First-principles data

BaYMn₂O₆ (space group P4/mmm, #123)
functional: LDA+U+SOC
density of states within about 0.2 eV of the Fermi level: 0.235 states/eV per atom
largest spin moment on one atom: 2.900 μB
largest orbital moment on one atom, in size: 0.012 μB

TiRu₆Si₅ (space group Cmmm, #65)
functional: r²SCAN+SOC
remark: doubtful: it includes the strain energy of another functional's geometry
formation energy: -0.74 eV/atom

LiSeAsS (space group Cm, #8)
functional: LDA
hole mass (harmonic mean over directions): 0.194 m_e
median energy of the optical transitions: 1.017 eV

Fe₂Co (space group P-3m1, #164), +2.4% biaxial strain in the (0001) plane, other dimensions held
functional: PBEsol+SOC
density of states within about 0.2 eV of the Fermi level: 0.666 states/eV per atom
largest spin moment on one atom: 2.561 μB
largest orbital moment on one atom, in size: 0.087 μB

B2 AgCd, +0.75% biaxial strain in the (001) plane
functional: WC
volume: 18.2 Å³/atom
experiment: unstrained AgCd (Pm-3m): volume = 18.46 Å³/atom (diffraction)

TiZrSe₂Te₂ (space group C2/m, #12)
functional: optB88-vdW
formation energy: -1.11 eV/atom

W₂Pd₂AgAu (space group Imma, #74), at 4 GPa
functional: r2SCAN
longest distance from Au to its first shell of neighbours: 2.936 Å
change in volume: -1.951 %

Zr₂TiPtS₈ (space group P2/m, #10), +3.6% uniaxial strain along [010]
functional: HSE06+D3
volume: 21.6 Å³/atom

MnFeGe (space group P6₃/mmc, #194), at 3 GPa
functional: r2SCAN
remark: doubtful
volume: 13.0 Å³/atom

RbSrSb (space group P6₃/mmc, #194)
functional: PBEsol
hole mass (harmonic mean over directions): 0.137 m_e
shear modulus (Hill average): 17.92 GPa
Young's modulus (Hill average): 43.63 GPa
elastic constant C11: 52.07 GPa
elastic constant C12: 19.22 GPa

GeBiSbSe₄ (space group Cm, #8)
functional: r²SCAN+rVV10
energy relative to the Pm order with 67% unlike pairs: 2.346 meV/atom

ordered SnS₁.₅Se₀.₅ (space group P3m1, #156), +3% biaxial strain in the (0001) plane
functional: r²SCAN+D3(BJ)
electron effective mass: 0.40 m_e